RbNa₂As (Fm-3m, #225) was studied in r2SCAN+rVV10, where its mean atomic volume equals 25.8 Å^3/atom.
Sc₂Zr₅B₁₂N (R-3m, #166) was studied in DFT (r2SCAN), where its mean atomic volume equals 10.4 Å^3/atom.
manganese(II) carbodiimide (R-3m, #166) was studied in DFT (r2SCAN), where its mean atomic volume equals 11.4 Å^3/atom.
Within r2SCAN+rVV10, K2MgZnH2F4 (I4/mmm) is found to have a mean atomic volume of 12.8 Å^3/atom.
Cs2AlTi2BO8 (I-42d) was studied in DFT (r2SCAN), where its mean atomic volume equals 17.5 Å^3/atom.
VS3 (Pnnm) was studied in DFT (r2SCAN), where its mean atomic volume equals 18.9 Å^3/atom.
Within DFT (r2SCAN), YZr₂N₃ (P4/mmm, #123) is found to have a mean atomic volume of 12.8 Å^3/atom.
Within DFT (r2SCAN), AlTi₄N₅ (P3m1, #156) is found to have a mean atomic volume of 9.7 Å^3/atom.
Measurements on GaTe (C2/m) find a volume of 29.94 Å³/atom (diffraction). Within r2SCAN+rVV10, hexagonal gallium monotelluride is found to have a mean atomic volume of 30.4 Å^3/atom.
delafossite AgScO2 (R-3m) was studied in r2SCAN+rVV10, where its mean atomic volume equals 13.6 Å^3/atom.
Lu₂Br₅Cl (Pnc2, #30) was studied in DFT (r2SCAN), where its mean atomic volume equals 32.6 Å^3/atom.
Within DFT (r2SCAN), CsInZrTe₃ (P2₁/c, #14) is found to have a mean atomic volume of 38.8 Å^3/atom.